At the PBE level, V2CoNiSi8 [No. 160] ((0001) in-plane biaxial strain of +1%) shows a strain normal to the (0001) plane of -0.526 %.

According to LDA, Li8GeO6 [No. 185] has a volume of 8.8 Å³ per atom. In experiments on it, the volume is 9.37 Å³/atom (diffraction).

At the HSE06@PBE level, ordered ZnS0.75Se0.25 [No. 156] shows a calculated band gap of 2.73 eV.

According to PBE, NiCu7 [No. 65] has a formation energy of 0.01 eV per atom.

At the SevenNet-l3i5 (machine-learned potential) level, In2GaAlO6 [No. 146] shows a volume of 11.0 Å³ per atom.

At the CHGNet 0.3.0 (machine-learned potential) level, B2 NiAl [Pm-3m] (at 5 GPa) shows a volume of 11.7 Å³ per atom. As measured, NiAl (Pm-3m) at ambient pressure has a volume of 11.96 Å³/atom (diffraction).

At the rev-vdW-DF2 level, ordered Sc0.5Ga0.5N [No. 166] shows a bulk modulus of 204 GPa.

According to SevenNet-0 (machine-learned potential), Hf2TiP2O [No. 139] has a lowest optical phonon at the zone centre (negative if imaginary) of 57.08 cm⁻¹.

At the PBEsol level, Ti2TaCo6Al3 [Pmm2] shows a longest distance from Ta to its first shell of neighbours of 2.782 Å.

According to PBE, CdZnSSe [No. 156] ((0001) in-plane biaxial strain of +2.4%) has a strain normal to the (0001) plane of -1.651 %.

According to GLLB-SC, Zn2SnGeO6 [R3] has a hole mass (harmonic mean over directions) of 2.675 m_e.

At the rev-vdW-DF2 level, LiH [Fm-3m] (+2% biaxial strain in the (001) plane) shows a calculated smallest direct gap of 3.089 eV.

At the PBEsol level, SbSe3 [No. 123] (+5.4% shear deformation between [001] and [100]) shows a mean distance to the nearest neighbour of 2.812 Å, a shortest distance from Se to its first shell of neighbours of 2.795 Å and a longest distance from Se to its first shell of neighbours of 2.889 Å.

At the PBEsol level, LuYO3 [No. 156] (+2% (0001) biaxial strain, out-of-plane dimension fixed) (remark: doubtful) shows a longest distance from Lu to its first shell of neighbours of 2.189 Å.

According to MACE-MPA-0 (machine-learned potential), Y2Ga3N5 [No. 139] (in the unit cell of Y2Sc3N5) (remark: without LO-TO splitting) has a highest zone-center phonon of 713 cm⁻¹.

According to LDA, siderite (FeCO3) [R-3c] (on the lattice of MnCO3) has a density of states within about 0.2 eV of the Fermi level of 1.399 states/eV per atom and a largest spin moment on one atom of 3.518 μB. As measured, unstrained FeCO3 (calcite type, R-3c) has an ordered moment of 5 μB (for Fe, neutron diffraction).